Calculated properties

Calculations on Ru4Pd3 (R3) (under an applied pressure of 10 GPa) with DFT (PBEsol) yield a density of states within about 0.2 eV of the Fermi level of 1.231 states/eV per atom.

Calculations on Pb3Ga5 (C222) with DFT-LDA yield a density of states within about 0.2 eV of the Fermi level of 0.408 states/eV per atom.

Calculations on ZrTiSi4 (F222) (+0.8% biaxial strain in the (001) plane) with DFT (PBE) yield a density of states within about 0.2 eV of the Fermi level of 0.367 states/eV per atom and a mean in-plane stress, positive in tension of 2.265 GPa.

With DFT (PBEsol), we obtain for L10 NiFe (P4/mmm) (started as P4/mmm) a density of states within about 0.2 eV of the Fermi level of 0.629 states/eV per atom, a mean Fermi velocity of 4.623 10⁵ m/s, a spin polarisation near the Fermi level of -30.18 %, a largest spin moment on one atom of 2.529 μB and an energy relative to the CsCl type structure of -161.5 meV/atom. When NiFe (alloy, Fm-3m) is measured, the ordered moment is 2.6 μB (for Fe, neutron diffuse scattering).